| compound | space group | system | functional | result | experiment |
|---|---|---|---|---|---|
| Ba4La2Cu5TaO14 | P4/mbm | - | r2SCAN meta-GGA | formation enthalpy -2.40 eV atom⁻¹ | - |
| CaSnF6 | P-31c | - | r2SCAN+rVV10 | electron effective mass for density of states calculations 0.71 m_0; valence-band DOS effective mass 28.63 m_0; minimum energy separation to the next conduction band for states near the CBM 0.81 eV; effective electron mass m_n* in the direction of lowest mass 0.70 m_0; largest principal value of the conduction-band effective mass tensor 0.73 m_0; magnitude of the exchange splitting of the conduction band edge 0.00 eV | - |
| Al7Ge6Si3Te8 | R3m | - | optB86b-vdW | formation enthalpy -0.19 eV atom⁻¹ | - |
| KLa7Pt2Rh2Te6 | P-3m1 | - | r2SCAN+D4 | mean atomic volume 30.8 Å^3/atom | - |
| AgAu2Sc2InO6 | C2/m | - | r2SCAN meta-GGA | formation enthalpy -2.04 eV atom⁻¹ | - |
| pyrochlore Lu2Mn2O7 | - | - | r2SCAN+U | net magnetization 0.55 μ_B/atom | saturation moment per atom 0.4727 μB (powder, 5 K, magnetization versus field) |
| Zn2AlSbTe2 | Cc | carriers: holes | HSE06 with spin-orbit coupling where it matters, at 300 K | HSE06 density-of-states hole mass m_dh 0.62 m_0 | - |
| Mg5In2 | Ibam | - | r2SCAN+rVV10 | net magnetization 0.00 μ_B/atom | - |